## tetragonal Ba2ZnH6 (barium zinc hydride) [I4/mmm]
PET-MAD-S 1.6 (machine-learned potential) results
ΔH_f: -0.46 eV per atom

## rhombohedral Li2TaNbO6 (lithium tantalum niobium oxide) [R3]
r2SCAN meta-GGA results
remark: doubtful: it includes the strain energy of another functional's geometry
ΔH_f: -2.92 eV per atom

## tetragonal YFeSi (yttrium iron silicide) [P4/nmm]
SevenNet-0 (machine-learned potential) results
ΔH_f: -0.68 eV per atom

## Ag3In3Sn2 [Pmm2]
DFT (PBEsol) results
ΔH_f: 0.05 eV per atom

## rhombohedral GeTi3O8 [R3m]
DFT (PBEsol) results
ΔH_f: -2.71 eV per atom

## rhombohedral Sc3GaAl4O12 (scandium gallium aluminum oxide) [R3]
DFT-LDA results
remark: doubtful: it includes the strain energy of another functional's geometry
ΔH_f: -3.60 eV per atom

## CuAu-ordered In0.5Ga0.5P [P-4m2]
PBE+D3(BJ) results
remark: doubtful: it includes the strain energy of another functional's geometry
ΔH_f: -0.30 eV per atom

## low quartz (SiO2)
PBE+D3 results
remark: doubtful: it includes the strain energy of another functional's geometry
ΔH_f: -2.84 eV per atom
experimental value: formation enthalpy -910.94 kJ/mol (alpha quartz)

## orthorhombic WHf3Te8 (tungsten hafnium telluride) [Imm2]
rev-vdW-DF2 results
ΔH_f: -0.48 eV per atom

## In2Al2PBi3 [Pmm2]
DFT (PBE) results
ΔH_f: -0.04 eV per atom

## monoclinic CdBiS2Br [C2/m]
r²SCAN+D3(BJ) results
remark: doubtful: it includes the strain energy of another functional's geometry
ΔH_f: -0.81 eV per atom

## trigonal TiSiC2 [P3m1]
DFT (PBE) results
remark: doubtful: it includes the strain energy of another functional's geometry
ΔH_f: -0.13 eV per atom

## ScY2AlO6 [P-6m2]
DFT (PBE) results
ΔH_f: -3.38 eV per atom

## tetragonal HgPbTe2 (mercury lead telluride) [P-4m2]
DFT (PBE) results
ΔH_f: -0.17 eV per atom

## trigonal Ni2CuAl intermetallic [P3m1]
DFT (PBE) results
ΔH_f: -0.34 eV per atom
experimental value: Ni2CuAl (alloy, Pm-3m): formation enthalpy -155.6 kJ/mol (high-temperature direct reaction calorimetry)

## tetragonal BaAl2ZrO6 (barium aluminum zirconium oxide) [P4/mmm]
DFT (PBEsol) results
ΔH_f: -3.00 eV per atom

## Al2SbAs [Ima2]
PET-OMAD-S+D3(BJ) (machine-learned potential) results
ΔH_f: -0.16 eV per atom

## rhombohedral LiSbTe2 [R-3m]
r²SCAN+D3(BJ) results
ΔH_f: -0.52 eV per atom

## hexagonal NaAl2P (sodium aluminum phosphide) [P6_222]
DFT (PBE) results
ΔH_f: -0.08 eV per atom

## monoclinic Hf6C5 (hafnium carbide) [C2/m]
PBEsol+SOC results
remark: doubtful: it includes the strain energy of another functional's geometry
ΔH_f: -0.98 eV per atom

## tetragonal Lu2PdGa8 intermetallic [P4/mmm]
PW91 results
ΔH_f: -0.48 eV per atom

## orthorhombic TaTiW2 intermetallic [Pmmm]
DFT (PBEsol) results
ΔH_f: -0.02 eV per atom

## hexagonal TaWMoP3 (tantalum tungsten molybdenum phosphide) [P-6]
DFT (PBEsol) results
ΔH_f: -0.76 eV per atom

## ScAlN2 [C2/m]
DFT-LDA results
ΔH_f: -1.86 eV per atom